First-principles data

When rock-salt BaSe ((001) in-plane biaxial strain of +2%, no out-of-plane cell relaxation) is calculated with SevenNet-0+D3(BJ) (machine-learned potential), the energy relative to the unstrained cell is 8.918 meV/atom and the mean in-plane stress, positive in tension is 1.891 GPa.
We ran DFT (PBEsol) on LaSnPb2 in P4/mmm and found that its energy of formation is -0.5 eV per atom.
We ran DFT (LDA) on N3 Ti1 W2 in P-6m2, no. 187 and found that its density of states within about 0.2 eV of the Fermi level is 0.354 states/eV per atom.
When CaF2-type CoSi2 is calculated with DFT (PBEsol), the volume is 12 Å³ per atom. In experiments on it, the volume is 12.87 Å³/atom (diffraction).
When C1 Ca1 N2 in R-3m, no. 166 is calculated with BLYP, the hole mass (harmonic mean over directions) is 0.899 m_e.
We ran DFT (r2SCAN) on Ge1 Si1 Sn2 in P-4m2, no. 115 ((001) plane strained biaxially by +1.2%) and found that its strain normal to the (001) plane is -1.006 %.
We ran GFN1-xTB (tight binding) on body-centered cubic Nb (under an applied pressure of 8 GPa) and found that its volume is 18 Å³ per atom. Experimentally, Nb (Im-3m) at ambient pressure has a volume of 18.56 Å³/atom (diffraction).
We ran HSE06@PBE on strontiofluorite (SrF2) ((110) plane strained biaxially by -1.5%) and found that its calculated smallest direct gap is 9.236 eV.
We ran PET-OMat-S (machine-learned potential) on c-BN ((111) plane strained biaxially by -2%) and found that its volume is 6 Å³ per atom. In experiments on unstrained BN (F-43m), the volume is 5.91 Å³/atom (diffraction).
We ran DFT (PBEsol) on 1T-LiTiS2 in P-3m1 (-0.8% biaxial strain in the (11-20) plane) and found that its volume is 15 Å³ per atom. In experiments on unstrained LiTiS2 (P-3m1), the volume is 16.03 Å³/atom (diffraction).
We ran DFT (PBEsol) on half-Heusler TiNiGe (under an applied pressure of 3 GPa) (remark: without LO-TO splitting) and found that its top optical phonon is 298 cm⁻¹.
When Ta in Im-3m is calculated with DFT (PBE), the Poisson's ratio (Hill average) is 0.352, the longitudinal speed of sound in a polycrystal is 4.144 km/s, the transverse speed of sound in a polycrystal is 1.981 km/s and the elastic Debye temperature is 252.0 K. In experiments on it, the Poisson's ratio is 0.34 (polycrystal, 295 K), the longitudinal speed of sound is 4.15 km/s (ultrasonic), the transverse speed of sound is 2 km/s (293 K) and the Debye temperature is 246 K (compiled low-temperature limit).
When rock-salt CdS in Fm-3m, no. 225 is calculated with PBE0@PBE, the calculated smallest direct gap is 3.563 eV. In the lab, CdS (wurtzite, P63mc) shows a band gap of 2.42 eV (at Γ).
When Cu4ICl3 in P-43m is calculated with DFT (PBE), the bulk modulus is 45 GPa.
When Y3TiN4 in Pm-3m is calculated with DFT (PBEsol), the density is 5.893 g/cm³, the mean distance to the nearest neighbour is 2.355 Å, the lattice constant a is 4.709 Å, the mean distance from Y to its 6 nearest neighbours is 2.355 Å and the mean distance from Ti to its 6 nearest neighbours is 2.355 Å.
We ran spline MEAM (force field) on diamond cubic Si (under an applied pressure of 3 GPa) and found that its volume is 19 Å³ per atom. Experimentally, Si (Fd-3m) at ambient pressure has a volume of 20.02 Å³/atom (300 K, diffraction).
When Li1 Lu1 O2 in I4_1/amd, no. 141 is calculated with MACE-MPA-0 (machine-learned potential), the volume is 12 Å³ per atom.
We ran Tersoff (force field) on 3C-SiC in F-43m, no. 216 (under uniaxial strain of -1.6% in the [110] direction) and found that its volume is 10 Å³ per atom. Measurements on unstrained SiC (F-43m) find a volume of 10.35 Å³/atom (diffraction).
We ran DFT (PBEsol) on rock-salt ZrC in Fm-3m, no. 225 ((001) plane strained biaxially by +0.75%) and found that its density of states within about 0.2 eV of the Fermi level is 0.154 states/eV per atom, its mean Fermi velocity is 5.529 10⁵ m/s, its Drude plasma energy (mean over directions) is 3.188 eV, its Drude plasma energy (in the basal plane) is 3.213 eV, its resistivity times mean free path, ρλ (mean over directions) is 31.18 10⁻¹⁶ Ω m² and its resistivity times mean free path, ρλ (in the basal plane) is 30.48 10⁻¹⁶ Ω m².
When bct Sn in I4/mmm, no. 139 is calculated with DFT (PBEsol), the resistivity times mean free path, ρλ (along c) is 6.448 10⁻¹⁶ Ω m², the shear modulus (Hill average) is 6.94 GPa, the Young's modulus (Hill average) is 19.88 GPa, the Poisson's ratio (Hill average) is 0.432, the longitudinal speed of sound in a polycrystal is 2.797 km/s and the transverse speed of sound in a polycrystal is 0.965 km/s. Measurements on Sn (I41/amd) find a shear modulus of 19 GPa (single crystal), a Young's modulus of 55 GPa (298 K), a Poisson's ratio of 0.34 (298 K) and a longitudinal speed of sound of 3380 m/s (293 K). Measurements on Sn (β-Sn (white), I41/amd) find a transverse speed of sound of 1650 m/s (293 K).
We ran DFT (PBEsol) on BeZnS2 in R3m (+1.5% uniaxial strain along [0001]) and found that its lowest optical phonon at the zone centre (negative if imaginary) is 111.2 cm⁻¹, its mean lattice thermal conductivity at 300 K is 26.36 W/(m K), its lattice thermal conductivity along the c axis at 300 K is 22.05 W/(m K) and its mean lattice thermal conductivity at 300 K with a single isotope of each element is 28.53 W/(m K).
We ran DFT (PBEsol) on Ga2 Li3 in R-3m, no. 166 and found that its density of states within about 0.2 eV of the Fermi level is 0.184 states/eV per atom, its Drude plasma energy (mean over directions) is 5.671 eV, its Drude plasma energy (in the basal plane) is 5.890 eV, its Drude plasma energy (along c) is 5.204 eV, its resistivity times mean free path, ρλ (mean over directions) is 15.23 10⁻¹⁶ Ω m² and its resistivity times mean free path, ρλ (in the basal plane) is 14.10 10⁻¹⁶ Ω m².
When fcc Ir is calculated with DFT (PBE), the elastic Debye temperature is 416.3 K. Measurements on Ir (Fm-3m) find a Debye temperature of 425 K (fcc, 0 K).
We ran DFT (r2SCAN) on wurtzite BP in P63mc and found that its energy relative to the zinc blende structure is 13.87 meV/atom.